First-principles data

orthorhombic ordered CdS₀.₆Se₀.₂Te₀.₂ in No. 44 was studied in PET-OMAD-S (machine-learned potential), where its bulk modulus equals 54 GPa.
Within r2SCAN+rVV10, rhombohedral NaCa₂InBr₆ in No. 146 is found to have a volume of 32 Å³ per atom.
Cs4AuHCl2 in P2/m (+1% uniaxial strain along [010]) was studied in DFT-HSE06, where its volume equals 44 Å³ per atom.
monoclinic CdC₂N₂Se₂ in No. 15 was studied in DFT-PBEsol (remark: without LO-TO splitting), where its top optical phonon equals 2032 cm⁻¹.
Within SCAN+rVV10, NiSi in Pmmn is found to have a volume of 11 Å³ per atom. Experimentally, NiSi (Pnma) has a volume of 12.10 Å³/atom (diffraction).
Within DFT-HSE06, hexagonal BaMg₃S₄ in No. 194 is found to have a calculated band gap of 2.8 eV.
Within DFT-HSE06, Mg2YSi2 in P4/mmm (+1.6% biaxial strain in the (001) plane) is found to have a calculated band gap of 0.0 eV.
LiAg2In3O6 in C2/m was studied in DFT-PBEsol, where its mean electron mass equals 0.41 electron masses.
Within PBEsol+D3, monoclinic CaCd₂Ga₂N₄ in No. 8 is found to have a volume of 14 Å³ per atom.
BaAu2SnS2Se2 in C2 was studied in PET-OMAD-S (machine-learned potential), where its volume equals 27 Å³ per atom.
Within DFT-PBEsol, cubic YCu₄Ag in No. 216 is found to have a lowest optical phonon at the zone centre (negative if imaginary) of 111.0 cm⁻¹, an electron-phonon coupling constant λ of 0.286 and an electrons' mean free path at 300 K of 7.458 nm.
tetragonal ordered Ba₀.₇₅Ca₀.₂₅Te in No. 123 was studied in r2SCAN+D3(BJ), where its mean electron mass equals 0.39 electron masses.
Within DFT (LDA), LiPtAl2 in Fm-3m is found to have a volume of 14 Å³ per atom. As measured, it has a volume of 13.44 Å³/atom (diffraction).
Na5PS in P4/mmm was studied in SOGGA, where its volume equals 22 Å³ per atom.
Within TM, Pt2CdGa2 in P-3m1 (remark: doubtful: the cell isn't fully relaxed) is found to have a density of states within about 0.2 eV of the Fermi level of 0.360 states/eV per atom.
rhombohedral GeTe (uniaxially strained by +0.5% along [1-100]) was studied in WC, where its volume equals 26 Å³ per atom. Experiment gives unstrained GeTe (Fm-3m) a volume of 27.27 Å³/atom (diffraction).
trigonal Mg₂MnHgTe₄ in No. 156 was studied in PBEsol+DMFT (remark: not the ground state), where its largest lasting moment of a d shell in the paramagnet equals 4.832 μB and its largest instantaneous moment of a d shell equals 4.849 μB.
Within r2SCAN-L, CoRhF6 in R-3 is found to have a density of states within about 0.2 eV of the Fermi level of 0.689 states/eV per atom, a spin polarisation near the Fermi level of -82.89 % and a largest spin moment on one atom of 2.894 μB.
tetragonal LaTi₂Ni in No. 123 was studied in r2SCAN+rVV10, where its density of states within about 0.2 eV of the Fermi level equals 1.265 states/eV per atom.
Within BEEF-vdW, monoclinic ordered Ta₀.₅Nb₀.₅Pt in No. 12 ((001) plane strained biaxially by +2.4%) is found to have a volume of 17 Å³ per atom.
Within DFT-PBEsol, In3Ga2As4Sb in R3m (-1% biaxial strain in the (0001) plane) is found to have a volume of 27 Å³ per atom.
Within DFT-HSE06, monoclinic ordered Mg₀.₂₅Cd₀.₅Hg₀.₂₅S₀.₂₅Se₀.₇₅ in No. 6 is found to have a lowest optical phonon at the zone centre (negative if imaginary) of 28.07 cm⁻¹.
Within EAM (force field), Pt8Pd in I4/mmm is found to have a lowest optical phonon at the zone centre (negative if imaginary) of 83.60 cm⁻¹.
Within DFT-HSE06, Mg5S3SeTe in Imm2 (at 1 GPa) is found to have a calculated band gap of 2.6 eV.